Simulation summary

With HSE06, we obtain for MnSe (space group Fm-3m) (remark: not the ground state) a magnetic moment per atom of 2.49 μB per atom.
Experiment gives Pt (Fm-3m) a volume of 15.08 Å³/atom (diffraction). Calculations on Pt (space group Fm-3m) with PET-OMat-S (machine-learned potential) yield a volume per atom of 15.6 Å³ per atom.
With GGA-PBE, we obtain for Ta2Nb3N5 (space group P-6m2) a C44 of 222.1 GPa, a νH of 0.217, a speed of sound (longitudinal, polycrystalline) of 7.604 km s⁻¹, a shear sound speed (polycrystalline) of 4.573 km s⁻¹ and a Debye temperature from elastic wave velocities of 678.3 K.
With GGA-PBE, we obtain for Au2CuIn3 (space group P-3m1) a crystallographic density Dx of 10.16 g/cc, an average nearest-neighbour interatomic distance of 2.743 Å, a length of lattice vector a of 4.288 Å and an average distance from the In site to its 6 nearest neighbors of 2.832 Å.
Calculations on Ti2Ag (space group I4/mmm) (-1.5% uniaxial strain along [110]) with LDA yield a lowest Γ-point phonon frequency excluding acoustic modes (imaginary reported as negative) of 129.1 1/cm.
Calculations on CdSn2ZnO4 (space group Imm2) with LDA yield a formation energy of -1.17 eV/atom.
Calculations on ZrMoS4 (space group Cm) (on the lattice of TiMoS4) with PBE+D3(BJ) yield a calculated energy band gap of 0.00 eV.
Measurements on unstrained SnO2 (phase not stated) find a band gap of 3.6 eV (macroscopic bulk). Calculations on SnO2 (space group I41/amd) (on the lattice of TiO2) with HSE06 yield a calculated energy band gap of 4.93 eV.
With PBE+D3(BJ), we obtain for WMo3S4Se4 (space group Cm) (+3% uniaxial strain along [001]) an effective mass of electrons of 0.63 m₀.
Calculations on NbFeSb half-Heusler with GGA-PBEsol yield a volume per atom of 17.0 Å³ per atom.
With LDA, we obtain for Si3CSn2 (space group P3m1) (+4.5% biaxial strain in the (0001) plane) an electronic density of states near the Fermi level (within about 0.2 eV) of 0.082 states/eV per atom, a strain-induced change in total energy of 42.40 meV atom⁻¹ and a half-trace of the in-plane stress tensor (compression negative) of 7.157 GPa.
With GGA-PBEsol, we obtain for Mg6SnAs (space group Amm2) a formation energy of -0.13 eV/atom.